Calculated properties

| Formula | Symmetry | System | Functional | Remark | Result | experiment |
|---|---|---|---|---|---|---|
| KNaPb7 | P3m1 | - | PET-OMAD-S (machine-learned potential) | doubtful: it relaxed to a cell whose proportions differ from the given one's by over 8% | incompressibility 24 GPa | - |
| 4H-SiC(10-10) surface | - | 8.0 Å thick hydrogen-passivated film | HSE06@PBE | - | calculated direct gap E_g,dir 3.763 eV | bulk SiC (3C, F-43m): smallest direct gap 6.0 eV (298 K) |
| Cd3SeTe2(11-20) surface | P3m1 | d_slab = 6.9 Å | revPBE+D3 | - | CBM depth below vacuum 3.75 eV | - |
| MoTaTe4 | P-6m2 | chromium-on-molybdenum substitution (Cr_Mo), 1 of 4 replaced | LDA | doubtful: the cells may differ in a second way, such as a distortion that only some of them made, so their differences needn't come from the stated change | average DOS within approximately ±0.4 eV of the Fermi level 0.454 states/eV per atom | - |
| La2Sb | I4/mmm | - | GGA-PBEsol | - | enthalpy of formation -0.93 eV/atom | formation enthalpy -293.8 kJ/mol (300 K, direct-reaction isoperibol calorimetry) |
| Mg3NiC4 | Immm | - | GGA-PBEsol | - | average DOS within approximately ±0.2 eV of the Fermi level 0.334 states/eV per atom | - |
| CsTlBr3 | Pm-3m | - | RPBE | - | average DOS within approximately ±0.4 eV of the Fermi level 0.237 states/eV per atom | - |
| BaAg2S2(11-20) surface | P-3m1 | d_slab = 4.4 Å | GGA-PBE | - | CBM depth below vacuum 2.67 eV | - |
| Ti2CO(11-20) surface | R-3m | d_slab = 6.0 Å | LDA | - | surface energy per unit area 3.24 J m-2 | - |
| MnFe(110) surface | P4/mmm | d_slab = 3.4 Å | GGA-PBE | doubtful | average DOS within approximately ±0.2 eV of the Fermi level 2.086 states/eV per atom | - |
| In2AlNSb2 | I-4m2 | (100) surface, 8.2 Å film | GGA-PBEsol | - | surface energy per unit area 0.39 J m-2 | - |
| Pb | Fm-3m | - | GGA-PBEsol | - | volume 30.0 Å³/atom | volume 30.33 Å³/atom (diffraction) |